GGA-PBEsol run on rock salt cesium chloride (remark: without LO-TO splitting) finished: maximum zone-center phonon frequency (no LO-TO splitting) = 98 cm^-1 [experimental value: CsCl (Pm-3m): highest zone-centre phonon = 101 cm⁻¹ (film, far-infrared transmission)]
r²SCAN run on VSn4S9Se (P3m1) finished: magnetization M = 0.1 μB per atom
PBE+D3(BJ) run on SbNbF₈ (No. 65) finished: formation energy from the elements = -2.7 eV atom⁻¹
PBE+U run on ErGd2Rh13C2 (P6/mmm) finished: mean atomic volume = 16 Å3/atom
GGA-PBEsol run on BaSrZr₂S₆ (No. 187), at 2 GPa finished: unit-cell parameter a = 6.619 Å, c-axis lattice parameter = 6.056 Å, mass per unit volume = 4.334 g cm⁻³, mean nearest-neighbour (NN) spacing = 2.681 Å, shortest S–neighbor distance in the first coordination shell = 2.522 Å, largest S–ligand distance in the first coordination shell = 2.523 Å
GGA-PBEsol run on Ti (Fm-3m) finished: average DOS within approximately ±0.2 eV of the Fermi level = 1.655 states/eV per atom, average band velocity magnitude at E_F = 3.568 10⁵ m/s, G_H = 36.38 GPa, Hill-averaged Young's modulus = 98.72 GPa, energy relative to hcp = 55.94 meV atom⁻¹ [experimental value: Ti (P63/mmc): shear modulus = 45 GPa (polycrystal, 298 K, commercial purity, grade 1, typical, torsion), Young's modulus = 105 GPa (293 K)]
r2SCAN+rVV10 run on Sb₂Sr₂CaFe₂O₈ (No. 139) (remark: doubtful: it includes the strain energy of another functional's geometry) finished: formation energy from the elements = -2.0 eV atom⁻¹
GGA-PBE run on AgS (No. 216) finished: average DOS within approximately ±0.2 eV of the Fermi level = 0.946 states/eV per atom, average band velocity magnitude at E_F = 4.562 10⁵ m/s